r²SCAN predicts that L10 PtMn has a volume of 14.8 Å³ per atom. As measured, it has a volume of 13.79 Å³/atom (diffraction).
GGA-PBEsol predicts that tetragonal ZrNbCN (P4/mmm) (-0.5% equibiaxial strain in (001)) has a volume of 11.4 Å³ per atom.